Simulation summary

Task: estimate the DFT-r2SCAN result for HfFe<sub>11</sub>Co<sub>4</sub>Be<sub>32</sub> in No. 216.
Answer: maximum atomic magnetic moment μ<sub>max</sub> 2.75 μB, magnetic polarization J 0.87 T, magnitude of the spin polarization at the Fermi level 14 % and ferromagnetic stabilization energy relative to the lowest competing magnetic order 45 meV per magnetic atom

Q: What does r²SCAN+rVV10 give for Cr<sub>4</sub>Sb<sub>2</sub>P<sub>3</sub> in No. 6?
A: The net magnetization is 0.25 Bohr magnetons per atom.

Q: What does DFT-r2SCAN give for Mo2Fe2GeSi in Pmc21?
A: The net magnetization is 0.00 Bohr magnetons per atom.

Q: What does DFT-r2SCAN give for Mn<sub>2</sub>Co<sub>4</sub>SiP in No. 123?
A: The G-modulus is 111 GPa and the E-modulus is 288 GPa.

Task: estimate the DFT-HSE06 result for cubic potassium fluorosilicate in No. 225.
Answer: calculated minimum vertical gap between the valence and conduction bands 9.92 eV
As measured, it has an optical gap of 9.6 eV (powder, 7.3 K, exciton peak in synchrotron VUV luminescence excitation spectrum).

Task: estimate the DFT-r2SCAN result for Cr<sub>5</sub>B in No. 63.
Answer: atomic volume 11.3 Å3/atom

Task: estimate the r²SCAN+U+rVV10 result for YCoTiI<sub>7</sub> in No. 12.
Answer: maximum atomic magnetic moment μ<sub>max</sub> 2.57 μB, magnetic polarization J 0.00 T and ferromagnetic stabilization energy relative to the lowest competing magnetic order -15 meV per magnetic atom

Task: estimate the r²SCAN+rVV10 result for RuV<sub>2</sub>O<sub>7</sub> in No. 122.
Answer: heat of formation -2.02 eV/atom

Q: What does r²SCAN+U give for ilmenite-type manganese metagermanate?
A: The maximum atomic magnetic moment μ<sub>max</sub> is 4.16 μB, the magnetic polarization J is 0.00 T and the ferromagnetic stabilization energy relative to the lowest competing magnetic order is -41 meV per magnetic atom.
When it is measured, the ordered moment is 4.6 μB (for Mn, at 4.2 K, by neutron diffraction, on a powder).

Q: What does DFT-r2SCAN give for Ag<sub>2</sub>MgO<sub>2</sub> in No. 164?
A: The calculated minimum vertical gap between the valence and conduction bands is 0.34 eV.

Q: What does r²SCAN+U give for Cu<sub>2</sub>O(SeO<sub>3</sub>) (copper oxyselenite) in No. 9 (remark: not an altermagnet, but too close in energy to one to be ranked)?
A: The maximum spin polarization of the current over all directions is 0.00 %, the maximum altermagnetic spin splitting is 0.00 eV and the average altermagnetic (AM) splitting of opposite-spin bands is 0.000 eV.

Q: What does DFT-r2SCAN give for Y<sub>2</sub>Cu<sub>3</sub> in No. 64?
A: The G-modulus is 23 GPa and the E-modulus is 63 GPa.

Task: estimate the r²SCANh result for monoclinic AgBe₂AlS₄ in Pc, #7.
Answer: net magnetization 0.00 Bohr magnetons per atom

Q: What does DFT-r2SCAN give for KSiON in Ima2?
A: The calculated bandgap is 3.94 eV.

Q: What does DFT-r2SCAN give for Ca<sub>2</sub>RuO<sub>5</sub> in No. 33?
A: The calculated minimum vertical gap between the valence and conduction bands is 0.56 eV.

Task: estimate the r²SCAN+U+rVV10 result for Ni3SnO5 in P-1.
Answer: ferromagnetic stabilization energy relative to the lowest competing magnetic order -93 meV per magnetic atom

Q: What does r²SCAN+rVV10 give for BiSc<sub>3</sub>O<sub>6</sub> in No. 26?
A: The atomic volume is 12.0 Å3/atom.

Q: What does DFT-r2SCAN give for LaRuSiO5 in C2/c?
A: The maximum atomic magnetic moment μ<sub>max</sub> is 0.44 μB, the magnetic polarization J is 0.00 T and the ferromagnetic stabilization energy relative to the lowest competing magnetic order is -65 meV per magnetic atom.

Task: estimate the r²SCAN+U result for Co<sub>2</sub>VO<sub>4</sub> in No. 8.
Answer: maximum atomic magnetic moment μ<sub>max</sub> 2.53 μB, magnetic polarization J 0.63 T and ferromagnetic stabilization energy relative to the lowest competing magnetic order -22 meV per magnetic atom
When Co2VO4 (spinel, Fd-3m) is measured, the saturation moment per atom is 0.03 μB (4 K).

Q: What does DFT-r2SCAN give for Ti<sub>4</sub>B<sub>2</sub>N in No. 12?
A: The calculated density is 4.74 g cm⁻³, the decomposition energy ΔE<sub>d</sub> (compound minus competing phases) is 13 meV per atom, the E<sub>coh</sub> is 6.25 eV/atom and the Fermi-level density of states is 0.55 per eV per atom.

Q: What does DFT-r2SCAN give for RbPO<sub>3</sub> (rubidium metaphosphate) in No. 160?
A: The calculated bandgap is 3.90 eV.

Task: estimate the DFT-r2SCAN result for Nb<sub>5</sub>Pd in No. 65 (nonmagnetic calculation).
Answer: calculated density 9.03 g cm⁻³, E<sub>coh</sub> 6.11 eV/atom and Fermi-level density of states 0.743 per eV per atom

Q: What does r²SCAN+DMFT at 600 K with a fixed double counting, paramagnetic give for Ti<sub>2</sub>TaNb<sub>7</sub>Te<sub>16</sub> in No. 187 (double counting: fixed, bands: r2scan, kelvin: 600)?
A: The gap in the paramagnetic DMFT spectral function is 0.0 eV, the max. long-lived local moment m<sub>z</sub> (DMFT, PM phase) is 0.73 μB and the largest instantaneous local magnetic moment along one axis from DMFT is 1.73 μB.

Task: estimate the r²SCAN+rVV10 result for ordered ZnTe<sub>0.5</sub>Se<sub>0.5</sub> in No. 115.
Answer: bulk modulus B 59 GPa